r2SCAN0 run on Nb2CAs MAX phase finished: T_Debye = 598 K; vs experiment: Debye temperature 520 K (211 MAX phase, calorimetric)
r2SCANh run on FeSi-type PdGa finished: T_Debye = 327 K
PBE0 run on EuZn2P2 [P-3m1] finished: T_Debye = 356 K
r2SCANh run on KCl finished: T_Debye = 242 K; vs experiment: Debye temperature 231 K (calorimetric, from low-temperature T^3 dependence)
HSEsol run on LaIn3 [Pm-3m] finished: T_Debye = 232 K; vs experiment: Debye temperature 170 K (AuCu3 type, calorimetric, fit to heat capacity over 7-300 K)
r2SCAN0 run on α-CsCl [Pm-3m] finished: T_Debye = 168 K; vs experiment: Debye temperature 175 K (from measurements near half the Debye temperature)
r2SCANh run on Co2Al5 [P6_3/mmc] finished: T_Debye = 655 K; vs experiment: Debye temperature 601 K (single crystal, calorimetric, relaxation calorimetry)
r2SCANh run on LaTe3 [Cmcm] finished: T_Debye = 180 K; vs experiment: Debye temperature 180 K (from the low-temperature heat capacity, on a single crystal)